Calculated properties

Nb<sub>4</sub>Ir in #87 by DFT (PBEsol) => elastic constant C33 318.9 GPa, elastic constant C44 71.98 GPa, Poisson's ratio (Hill average) 0.335, longitudinal speed of sound in a polycrystal 5.422 km/s, transverse speed of sound in a polycrystal 2.699 km/s, elastic Debye temperature 352.5 K
BaCaAg<sub>2</sub>Te<sub>2</sub>F<sub>2</sub> in #99, at the lattice parameters of BaSrAg<sub>2</sub>Te<sub>2</sub>F<sub>2</sub> by DFT (PBEsol) => computed band gap 1.21 eV
ZrSnS<sub>2</sub>Te<sub>2</sub> in #156 by SCAN+rVV10 => formation energy -0.79 eV/atom
CaBa<sub>2</sub>Br<sub>6</sub> in #166 by HSE06 hybrid DFT => computed smallest direct gap 5.333 eV
alpha-vanadium(V) oxide, +0.5% (001) biaxial strain by MACE-MPA-0 (machine-learned potential) (remark: doubtful: it relaxed to a cell whose proportions differ from the given one's by over 8%) => volume 14.4 Å³/atom; vs measured: unstrained V2O5 (Pmmn): volume = 12.65 Å³/atom (diffraction)
ordered WSe<sub>0.25</sub>Te<sub>1.75</sub> in #8, uniaxial strain ∥ [001]: +0.8% by r2SCAN+rVV10 => energy relative to the unstrained cell 0.681 meV/atom, uniaxial stress, positive in tension 1.079 GPa
Na<sub>4</sub>TlI<sub>5</sub> in #71 by rev-vdW-DF2 => formation energy -1.38 eV/atom
Y2ZnGeN4 in I-4, on the lattice of Sc2ZnGeN4 by HSE06 hybrid DFT => computed smallest direct gap 3.885 eV